Simulation summary

formula; space group; method; remark; formation energy per atom [eV per atom]; experiment
ZnAg3; Pm-3m, cubic; PET-OMat-S (machine-learned potential); -; -0.05; -
GeSiO4; F-43m, cubic; r²SCAN; doubtful: it includes the strain energy of another functional's geometry; -2.30; -
zinc blende boron phosphide; -; PBE; -; -0.43; formation enthalpy = -115 kJ/mol (give or take 0.024, from β-rhombohedral boron and white phosphorus, at 298 K, by fluorine combustion calorimetry)
Bi2Mg2O7; C2/m, monoclinic; PBEsol; -; -1.45; -
Al4Sb3P; P-43m, cubic; r²SCAN; -; -0.33; -
GaInTe2; I4/mcm, tetragonal; LDA; doubtful: it includes the strain energy of another functional's geometry; -0.17; -
B4P3N; P-43m, cubic; PBE; -; -0.28; -
GaIn3As4; P-43m, cubic; LDA; -; -0.23; -